DFT results

wurtzite MgTe (-1.5% equibiaxial strain in (0001)) was studied in LAK, where its atomic volume equals 34.0 Å³ per atom. When unstrained MgTe (P63mc) is measured, the volume is 33.00 Å³/atom (diffraction). Within SOGGA, PbMg₄Te₃Se₂ (C2/m, monoclinic) is found to have an atomic volume of 24.7 Å³ per atom. Sr₂SnPbBr₈ (C2/m, monoclinic) was studied in r2SCAN+rVV10, where its atomic volume equals 35.5 Å³ per atom. Within GGA-PBEsol, NbWSi (Pnma, orthorhombic) is found to have an atomic volume of 15.3 Å³ per atom. CoNi₃Si₈ (Pm-3m, cubic) was studied in GFN1-xTB (tight binding), where its atomic volume equals 14.5 Å³ per atom. BaPt2As (I-42d) (at 0.5 GPa) was studied in HISS, where its atomic volume equals 27.4 Å³ per atom. ZnGeO₃ (Amm2, orthorhombic) (ε_[010] = +2%, uniaxial) was studied in r²SCAN, where its atomic volume equals 14.3 Å³ per atom. Ge₃SeTe₂ (P3m1, trigonal) (+2.4% equibiaxial strain in (0001)) was studied in GGA-PBEsol, where its atomic volume equals 25.3 Å³ per atom.